Computed values

CoO2 in Pnnm by r2SCAN+U → V/N 8.3 Å3/atom [observed: CoO2 (Cm): volume 10.12 Å³/atom (diffraction)]
monoclinic Li2GeSe2 in P21/m, (001)-oriented surface by r2SCAN+rVV10 → surface energy γ 0.22 J/m^2
monoclinic Ni2O3 in P21/m by r2SCAN+U (remark: the magnetic order is undecided) → maximum local magnetic moment 1.48 Bohr magnetons, μ_0M_s 0.46 T, unsigned degree of spin polarisation at E_F 100 %, E(lowest non-FM order) − E(FM) 2 meV per magnetic atom
rhombohedral LuVB2O6 in R-3, double counting: following, kelvin: 600 by r2SCAN+DMFT at 600 K → magnetic-ion PDOS normalized to the total DOS at the poorer DMFT gap edge (0 when the gap is absent or determined by a wide band) 89 %